Crystal	Space group	Case	Method	Mean atomic volume [Å^3/atom]	experimental value
CsK3AuCl3	Pm-3m, #221	-	SCAN+rVV10	35.1	-
WAg2Cu	P4/mmm, #123	-	DFT (LDA)	14.5	-
SrMg2H6	P-31m, #162	under biaxial strain of -2.25% in the (11-20) plane	hybrid DFT (HSE06)	12.7	-
Ta3Si4	I4/mmm	-	rVV10	15.6	-
LuScTi4Co6	I4/mmm, #139	7.5 GPa	DFT (PBEsol)	13.0	-
magnesium gallium selenide	I-42m, #121	-	DFT (PBEsol)	24.7	-
Sc3HgGa2	P4/mmm	-	r2SCAN+D3(BJ)	19.2	-
La4O4TeS	Cmmm, #65	under biaxial strain of +0.8% in the (100) plane	DFT (r2SCAN)	21.5	-
RbNa2Bi	Fm-3m, #225	-	DFT (r2SCAN)	32.1	-
Ta2Al3In	Fmmm, #69	-	r2SCAN+SOC	22.1	-
B1 yttrium nitride	-	-	vdW-DF	15.2	volume = 14.65 Å³/atom (diffraction)
GaAlN2	Cm, #8	-	DFT (PBEsol)	10.9	-